Relaxed structures from a DFT study of Si on O's site in Sc2O3 (Ia-3)

They can include metastable forms and reference structures, such as a clean host or a free molecule. Learned potentials proposed many of the starting structures, and made any amorphous part.

A periodic cell (O47Sc32Si, charge +1, net moment 1 μB), relaxed in DD-RSH-CAM with forces of up to 0.25 eV/Å left:
80
Lattice="0 0 -9.8336 0 9.8336 0 9.8336 0 0" pbc="T T T"
Sc 7.334 2.087 -9.814
Sc 2.505 2.838 -9.784
Sc 0.007 4.982 -9.769
Sc 9.821 9.793 -9.81
O 3.541 1.299 -8.897
O 6.289 3.614 -8.88
O 1.39 6.23 -8.878
O 8.462 8.505 -8.944
O 8.904 1.383 -8.598
O 5.865 6.285 -8.551
O 3.963 8.443 -8.568
O 6.18 0.923 -8.506
O 0.935 3.537 -8.522
O 3.639 3.984 -8.448
O 8.539 5.866 -8.421
O 1.289 8.882 -8.448
Sc 4.941 2.453 -7.754
Sc 9.83 7.373 -7.748
Sc 7.626 9.76 -7.465
Sc 2.138 4.943 -7.388
Sc 7.033 4.901 -7.372
Sc 2.808 9.823 -7.396
Sc 4.896 7.357 -7.052
Sc 9.816 2.417 -7.017
O 1.311 0.921 -6.295
O 4.04 1.357 -6.261
O 3.63 5.869 -6.281
O 8.796 8.354 -6.273
O 6.157 8.843 -6.316
O 5.863 3.517 -6.213
O 8.555 3.952 -6.239
O 0.959 6.349 -6.209
O 8.226 1.194 -6.099
O 1.456 3.693 -5.909
O 6.303 6.188 -5.881
O 3.518 8.539 -5.879
Sc 2.655 2.228 -5.06
Sc 9.714 9.697 -5.103
Sc 7.346 2.716 -4.986
Sc 0.038 5.023 -4.975
Sc 4.965 4.936 -4.907
Sc 2.481 7.061 -4.909
Sc 7.326 7.686 -4.922
Sc 4.905 9.801 -4.926
O 6.269 1.268 -3.981
Si 0.203 2.194 -4.036
O 3.619 3.654 -3.995
O 8.45 6.167 -3.973
O 1.348 8.652 -3.983
O 3.54 0.983 -3.588
O 3.978 6.306 -3.623
O 5.841 8.441 -3.631
O 8.508 8.848 -3.584
O 9.055 3.485 -3.51
O 6.297 3.936 -3.542
O 1.302 5.905 -3.541
Sc 4.936 2.462 -2.815
Sc 9.825 7.399 -2.813
Sc 2.805 4.915 -2.46
Sc 7.038 9.832 -2.473
Sc 7.725 4.937 -2.423
Sc 2.136 9.827 -2.425
Sc 4.916 7.37 -2.117
Sc 0.002 2.529 -1.629
O 6.214 5.854 -1.404
O 3.609 8.897 -1.418
O 8.512 0.93 -1.329
O 5.845 1.374 -1.318
O 3.979 3.54 -1.305
O 1.324 4.056 -1.265
O 8.889 6.323 -1.291
O 0.954 8.45 -1.306
O 6.286 8.531 -0.954
O 1.416 1.281 -0.91
O 3.542 6.215 -0.946
O 8.391 3.693 -0.844
Sc 4.898 0 -0.035
Sc 4.926 4.919 -0.011
Sc 7.364 7.019 -0.014
Sc 2.457 7.72 -0.012

A periodic cell (O47Sc32Si), relaxed in DD-RSH-CAM with forces of up to 0.19 eV/Å left:
80
Lattice="0 0 -9.8336 0 9.8336 0 9.8336 0 0" pbc="T T T"
Sc 7.337 2.079 -9.788
Sc 2.486 2.835 -9.793
Sc 0.001 4.963 -9.771
Sc 9.818 9.787 -9.79
O 3.535 1.301 -8.892
O 6.292 3.612 -8.867
O 1.37 6.251 -8.909
O 8.459 8.498 -8.924
O 8.905 1.372 -8.564
O 0.929 3.531 -8.564
O 3.964 8.443 -8.564
O 6.177 0.919 -8.488
O 3.657 3.987 -8.478
O 5.871 6.284 -8.549
O 8.539 5.864 -8.415
O 1.292 8.879 -8.437
Sc 4.937 2.456 -7.741
Sc 9.831 7.36 -7.719
Sc 7.047 4.893 -7.357
Sc 2.186 4.994 -7.444
Sc 2.811 9.827 -7.378
Sc 7.639 9.763 -7.439
Sc 0.021 2.423 -6.985
Sc 4.916 7.367 -7.048
O 1.317 0.902 -6.279
O 4.042 1.355 -6.256
O 3.661 5.891 -6.296
O 6.165 8.846 -6.3
O 5.881 3.515 -6.205
O 8.581 3.955 -6.242
O 0.975 6.332 -6.202
O 8.805 8.363 -6.249
O 8.236 1.189 -6.066
O 1.614 3.724 -6.081
O 6.318 6.187 -5.879
O 3.524 8.541 -5.871
Sc 2.615 2.287 -5.074
Sc 9.707 9.725 -5.047
Sc 7.393 2.714 -4.943
Sc 0.127 4.873 -4.938
Sc 4.975 4.934 -4.906
Sc 2.475 7.052 -4.916
Sc 7.35 7.669 -4.907
Sc 4.898 9.812 -4.917
O 6.271 1.269 -3.967
Si 0.23 2.241 -4.039
O 3.629 3.666 -3.997
O 8.479 6.145 -3.979
O 1.348 8.627 -3.981
O 3.534 0.988 -3.578
O 3.983 6.306 -3.624
O 5.841 8.44 -3.623
O 8.499 8.819 -3.555
O 8.949 3.471 -3.451
O 6.273 3.946 -3.535
O 1.322 5.886 -3.536
Sc 4.926 2.458 -2.819
Sc 9.825 7.369 -2.824
Sc 2.801 4.895 -2.462
Sc 7.039 9.83 -2.462
Sc 2.108 0.006 -2.439
Sc 7.734 4.921 -2.434
Sc 4.91 7.37 -2.115
Sc 9.804 2.5 -1.651
O 6.214 5.858 -1.404
O 3.601 8.904 -1.417
O 8.489 0.907 -1.281
O 5.838 1.375 -1.307
O 3.978 3.535 -1.311
O 1.314 4.051 -1.274
O 8.884 6.315 -1.292
O 0.943 8.449 -1.306
O 1.401 1.276 -0.905
O 3.541 6.215 -0.941
O 6.281 8.531 -0.943
O 8.38 3.683 -0.818
Sc 4.892 0.004 -0.03
Sc 4.937 4.914 -0.02
Sc 7.369 7.015 -0.01
Sc 2.449 7.733 -0.02

A periodic cell (O47Sc32Si, charge -1, net moment 1 μB), relaxed in DD-RSH-CAM:
80
Lattice="0 0 -9.8336 0 9.8336 0 9.8336 0 0" pbc="T T T"
Sc 7.324 2.082 -9.781
Sc 2.481 2.839 -9.791
Sc 9.829 4.982 -9.764
Sc 9.817 9.789 -9.798
O 3.544 1.301 -8.903
O 6.279 3.613 -8.86
O 1.371 6.253 -8.906
O 8.457 8.503 -8.919
O 8.897 1.38 -8.565
O 0.916 3.536 -8.566
O 3.976 8.435 -8.577
O 6.174 0.917 -8.484
O 3.648 3.985 -8.473
O 5.867 6.283 -8.547
O 1.297 8.864 -8.461
O 8.535 5.875 -8.405
Sc 4.933 2.453 -7.728
Sc 0.003 7.365 -7.705
Sc 2.171 4.987 -7.431
Sc 2.825 9.819 -7.402
Sc 7.654 9.773 -7.431
Sc 7.046 4.891 -7.346
Sc 0.021 2.431 -6.995
Sc 4.918 7.363 -7.043
O 1.314 0.905 -6.411
O 4.045 1.333 -6.261
O 3.665 5.88 -6.305
O 6.177 8.846 -6.309
O 5.888 3.51 -6.2
O 8.584 3.956 -6.242
O 0.978 6.318 -6.2
O 8.827 8.383 -6.247
O 8.257 1.202 -6.062
O 1.595 3.708 -6.086
O 6.319 6.187 -5.877
O 3.529 8.531 -5.877
Sc 2.555 2.217 -5.055
Sc 9.769 9.791 -5.031
Sc 7.44 2.718 -4.907
Sc 0.138 4.808 -4.898
Sc 4.967 4.915 -4.906
Sc 2.471 7.039 -4.918
Sc 7.375 7.677 -4.913
Sc 4.909 9.811 -4.921
O 6.285 1.27 -3.973
O 3.626 3.647 -4.009
O 8.478 6.165 -3.978
O 1.36 8.576 -3.993
Si 0.3 2.196 -3.941
O 3.593 0.967 -3.568
O 3.981 6.294 -3.627
O 5.852 8.436 -3.628
O 8.513 8.829 -3.558
O 8.874 3.527 -3.451
O 6.248 3.957 -3.53
O 1.322 5.876 -3.532
Sc 4.925 2.455 -2.831
Sc 9.827 7.371 -2.836
Sc 7.058 0.007 -2.473
Sc 2.072 0.051 -2.495
Sc 2.787 4.861 -2.481
Sc 7.724 4.933 -2.442
Sc 4.9 7.374 -2.122
Sc 9.787 2.522 -1.616
O 6.197 5.868 -1.394
O 3.597 8.905 -1.428
O 8.476 0.91 -1.26
O 5.839 1.381 -1.307
O 3.975 3.527 -1.308
O 8.879 6.328 -1.285
O 0.934 8.463 -1.318
O 1.309 4.072 -1.246
O 1.393 1.286 -0.88
O 3.531 6.209 -0.95
O 6.286 8.535 -0.949
O 8.353 3.708 -0.796
Sc 4.891 0 -0.048
Sc 4.926 4.919 -0.019
Sc 7.362 7.02 -0.008
Sc 2.447 7.737 -0.042

A periodic cell (O47Sc32Si, charge -2), relaxed in DD-RSH-CAM with forces of up to 0.38 eV/Å left:
80
Lattice="0 0 -9.8336 0 9.8336 0 9.8336 0 0" pbc="T T T"
Sc 7.336 2.089 -9.784
Sc 2.446 2.829 -9.794
Sc 9.812 4.973 -9.763
Sc 7.356 7.031 -9.816
Sc 0.001 9.82 -9.816
O 3.551 1.294 -8.921
O 6.273 3.614 -8.854
O 1.37 6.242 -8.915
O 8.466 8.513 -8.925
O 8.889 1.38 -8.557
O 3.99 8.415 -8.589
O 6.188 0.915 -8.486
O 0.909 3.546 -8.546
O 3.635 3.972 -8.464
O 5.866 6.266 -8.525
O 1.312 8.847 -8.489
O 8.53 5.872 -8.39
Sc 4.948 2.451 -7.737
Sc 0.017 7.351 -7.717
Sc 2.146 4.973 -7.415
Sc 2.853 9.796 -7.429
Sc 7.678 9.782 -7.427
Sc 7.054 4.87 -7.317
Sc 0.038 2.409 -6.984
Sc 4.924 7.347 -7.033
O 1.341 0.885 -6.513
O 4.096 1.286 -6.291
O 3.667 5.859 -6.309
O 8.833 8.357 -6.272
O 6.195 8.835 -6.319
O 5.896 3.499 -6.196
O 8.6 3.931 -6.214
O 0.984 6.303 -6.206
O 1.591 3.684 -6.053
O 8.302 1.19 -6.032
O 6.326 6.178 -5.865
O 3.544 8.509 -5.876
Sc 2.639 2.186 -5.112
Sc 9.825 9.733 -5.075
Sc 4.973 4.889 -4.903
Sc 2.466 7.003 -4.926
Sc 7.397 7.679 -4.917
Sc 4.943 9.795 -4.92
Sc 7.528 2.714 -4.819
Sc 0.133 4.698 -4.796
O 6.326 1.264 -3.956
O 3.623 3.627 -4.014
O 8.476 6.217 -3.968
O 1.375 8.517 -4.011
Si 0.557 1.95 -3.91
O 3.668 0.934 -3.58
O 3.982 6.279 -3.625
O 5.87 8.421 -3.627
O 8.529 8.841 -3.569
O 6.192 3.972 -3.501
O 1.323 5.847 -3.518
O 8.732 3.695 -3.409
Sc 4.935 2.448 -2.829
Sc 9.832 7.371 -2.842
Sc 2.062 0.08 -2.552
Sc 7.077 0.002 -2.472
Sc 2.788 4.842 -2.48
Sc 7.679 5.001 -2.433
Sc 4.884 7.38 -2.121
Sc 9.735 2.585 -1.716
O 6.155 5.901 -1.353
O 3.607 8.9 -1.425
O 8.471 0.929 -1.265
O 5.844 1.382 -1.304
O 3.96 3.516 -1.303
O 8.863 6.358 -1.267
O 0.932 8.482 -1.338
O 1.297 4.086 -1.241
O 3.513 6.201 -0.951
O 1.359 1.322 -0.888
O 6.293 8.541 -0.949
O 8.33 3.731 -0.772
Sc 4.897 0.001 -0.059
Sc 2.437 7.74 -0.065
Sc 4.905 4.919 -0.004

A periodic cell (O47Sc32Si, charge +5, net moment 1 μB), relaxed in DD-RSH-CAM with forces of up to 0.12 eV/Å left:
80
Lattice="0 0 -9.8336 0 9.8336 0 9.8336 0 0" pbc="T T T"
O 3.502 1.337 -9.089
O 6.292 3.66 -8.964
O 1.363 6.243 -8.954
O 8.409 8.54 -8.923
O 8.877 1.385 -8.604
O 0.921 3.567 -8.629
O 5.847 6.341 -8.613
O 3.955 8.482 -8.597
O 6.195 0.975 -8.515
O 3.611 4.009 -8.531
O 8.532 5.885 -8.528
O 1.262 8.952 -8.549
Sc 4.929 2.501 -7.808
Sc 9.816 7.375 -7.755
Sc 2.839 0.061 -7.71
Sc 7.696 0.006 -7.464
Sc 2.081 4.927 -7.498
Sc 7.003 4.953 -7.482
Sc 9.673 2.623 -7.188
Sc 4.931 7.327 -7.139
O 8.496 4.022 -6.393
O 3.617 5.816 -6.374
O 6.182 8.864 -6.422
O 3.928 1.371 -6.345
O 5.851 3.535 -6.284
O 0.917 6.231 -6.276
O 8.859 8.497 -6.226
O 1.525 0.482 -5.998
O 1.311 3.525 -5.984
O 8.458 1.354 -5.946
O 6.278 6.213 -5.941
O 3.403 8.495 -5.881
Sc 5.165 0.093 -5.087
Sc 2.458 2.279 -4.987
Sc 7.349 2.866 -5.007
Sc 4.958 4.915 -5.007
Sc 9.762 4.92 -4.983
Sc 2.449 6.707 -4.98
Sc 7.354 7.681 -4.983
Si 2.444 9.427 -5.016
Sc 9.558 0.08 -4.888
O 1.481 8.511 -4.12
O 3.353 0.454 -3.996
O 6.269 1.36 -4.023
O 3.589 3.518 -3.975
O 8.448 6.217 -4.035
O 8.855 3.543 -3.721
O 3.967 6.222 -3.691
O 5.866 8.51 -3.733
O 0.979 1.37 -3.572
O 6.235 4.033 -3.604
O 1.268 5.808 -3.585
O 8.542 8.867 -3.542
Sc 5.082 2.644 -2.776
Sc 9.784 7.322 -2.841
Sc 7.028 0.006 -2.485
Sc 2.81 4.906 -2.466
Sc 7.705 4.971 -2.505
Sc 2.067 0.002 -2.339
Sc 9.738 2.553 -2.232
Sc 4.906 7.395 -2.214
O 6.197 5.904 -1.458
O 8.596 0.98 -1.445
O 5.89 1.412 -1.367
O 1.297 3.881 -1.446
O 8.889 6.338 -1.363
O 0.927 8.529 -1.386
O 3.614 8.955 -1.447
O 4.008 3.591 -1.337
O 8.42 3.672 -1.028
O 3.515 6.247 -1.027
O 6.294 8.565 -1.035
Sc 4.969 0.022 -0.093
Sc 7.369 2.156 -0.061
Sc 4.928 4.979 -0.067
Sc 9.807 4.951 -0.077
Sc 7.351 7.042 -0.075
Sc 2.447 7.71 -0.07
Sc 2.513 2.934 -0.031
Sc 9.676 9.763 -0.013

A periodic cell (O47Sc32Si, charge +5, atomic moments summing to 0.5 μB), relaxed in r2SCAN:
80
Lattice="0 0 -9.8336 0 9.8336 0 9.8336 0 0" pbc="T T T"
Sc 4.916 0.085 -9.795
Sc 7.32 2.22 -9.827
Sc 2.504 2.901 -9.828
Sc 0.007 5.005 -9.772
Sc 4.97 4.994 -9.825
Sc 2.61 7.71 -9.692
Sc 0.101 0.191 -9.577
O 3.522 1.366 -8.911
O 6.342 3.705 -8.911
O 1.411 6.276 -8.865
O 8.5 8.666 -8.898
O 8.854 1.53 -8.567
O 0.971 3.583 -8.562
O 5.899 6.393 -8.559
O 6.199 1.018 -8.459
O 3.663 4.06 -8.453
O 4.026 8.505 -8.527
O 1.35 8.944 -8.458
O 8.559 5.947 -8.439
Sc 4.944 2.566 -7.746
Sc 0.002 7.406 -7.728
Sc 2.87 0.091 -7.403
Sc 7.678 0.07 -7.393
Sc 2.158 4.98 -7.38
Sc 7.032 4.992 -7.398
Sc 0.008 2.544 -7.049
Sc 4.968 7.423 -7.045
O 8.543 4.012 -6.354
O 1.346 1.024 -6.308
O 3.679 5.935 -6.343
O 6.211 8.959 -6.31
O 4.014 1.492 -6.243
O 5.879 3.596 -6.215
O 0.972 6.383 -6.15
O 8.857 8.437 -6.21
O 8.495 1.298 -5.874
O 1.392 3.696 -5.866
O 3.535 8.643 -5.892
O 6.345 6.269 -5.85
Sc 0.09 9.778 -5.196
Sc 2.595 2.253 -5.055
Sc 9.768 4.936 -5.071
Sc 4.925 0.073 -4.987
Sc 2.553 7.143 -5.008
Sc 7.324 7.756 -4.952
Sc 7.378 2.833 -4.94
Sc 4.944 4.986 -4.945
O 6.253 1.357 -4.005
O 3.539 3.717 -4.001
O 8.525 6.29 -3.987
O 1.393 8.492 -3.929
O 8.953 3.611 -3.669
O 5.804 8.494 -3.653
O 3.551 1.062 -3.593
O 3.895 6.374 -3.628
O 6.236 4.044 -3.547
O 0.501 1.09 -3.41
O 8.522 9.016 -3.439
Sc 4.926 2.581 -2.841
Sc 0.037 7.224 -2.842
Sc 2.294 0.065 -2.459
Sc 6.719 0.064 -2.466
Si 9.453 0.085 -2.468
Sc 7.712 4.984 -2.47
Sc 2.917 4.96 -2.421
Sc 0.058 2.789 -2.084
Sc 4.908 7.39 -2.107
O 8.509 0.966 -1.506
O 0.482 8.885 -1.537
O 1.319 4.197 -1.427
O 6.24 5.941 -1.413
O 5.807 1.472 -1.296
O 4.01 3.613 -1.308
O 8.955 6.375 -1.289
O 3.546 8.898 -1.337
O 1.391 1.43 -0.992
O 8.467 3.684 -0.957
O 3.564 6.256 -0.914
O 6.246 8.613 -0.94
Sc 7.4 7.137 -0.01

A periodic cell (O47Sc32Si, charge +3, atomic moments summing to 0.5 μB), relaxed in r2SCAN with forces of up to 0.11 eV/Å left:
80
Lattice="0 0 -9.8336 0 9.8336 0 9.8336 0 0" pbc="T T T"
Sc 7.336 2.108 -9.821
Sc 0.024 9.804 -9.816
O 1.395 6.262 -8.961
O 3.545 1.313 -8.932
O 6.32 3.641 -8.917
O 8.432 8.546 -8.915
O 0.996 3.59 -8.561
O 5.873 6.329 -8.582
O 4.004 8.464 -8.581
O 6.211 0.934 -8.462
O 8.871 1.374 -8.45
O 3.671 4.015 -8.515
O 8.56 5.876 -8.451
O 1.3 8.91 -8.43
Sc 4.912 2.483 -7.784
Sc 0.022 7.374 -7.779
Sc 2.238 5.033 -7.521
Sc 7.691 9.753 -7.48
Sc 2.848 0.012 -7.419
Sc 7.032 4.949 -7.421
Sc 0.084 2.516 -7.17
Sc 4.946 7.407 -7.068
O 3.663 5.907 -6.35
O 1.345 1 -6.304
O 4.069 1.372 -6.254
O 5.803 3.574 -6.255
O 8.562 3.97 -6.309
O 0.981 6.302 -6.264
O 6.229 8.918 -6.313
O 8.893 8.456 -6.25
O 6.336 6.226 -5.887
O 3.527 8.559 -5.888
O 8.754 1.493 -5.409
Sc 2.647 2.152 -5.037
Sc 7.146 2.861 -4.96
Sc 4.904 4.988 -4.951
Sc 9.793 5.113 -5.009
Sc 0.113 9.59 -4.988
Sc 2.514 7.031 -4.94
Sc 7.351 7.733 -4.917
Sc 4.913 9.806 -4.927
Si 0.024 2.486 -4.592
O 6.282 1.301 -4.026
O 3.517 3.677 -4.035
O 8.423 6.181 -3.974
O 1.471 8.546 -3.945
O 3.982 6.338 -3.652
O 3.583 0.985 -3.573
O 0.818 1.438 -3.586
O 8.891 3.384 -3.584
O 6.21 4 -3.553
O 1.271 5.862 -3.577
O 5.883 8.458 -3.64
O 8.6 8.876 -3.555
Sc 4.901 2.471 -2.814
Sc 0.018 7.371 -2.772
Sc 7.06 0.016 -2.479
Sc 2.799 4.943 -2.485
Sc 2.146 0.003 -2.425
Sc 7.7 4.942 -2.425
Sc 4.928 7.398 -2.133
Sc 9.827 2.461 -1.83
O 1.297 4.002 -1.384
O 6.22 5.876 -1.436
O 3.642 8.93 -1.432
O 8.546 0.928 -1.32
O 5.871 1.415 -1.326
O 3.987 3.553 -1.339
O 8.89 6.318 -1.303
O 0.951 8.461 -1.285
O 3.539 6.231 -0.972
O 6.327 8.566 -0.973
O 1.407 1.292 -0.903
O 8.437 3.65 -0.905
Sc 4.933 0.015 -0.038
Sc 2.524 2.842 -0.029
Sc 4.944 4.943 -0.049
Sc 0.014 4.98 -0.009
Sc 7.364 7.041 -0.032
Sc 2.499 7.752 -0.028
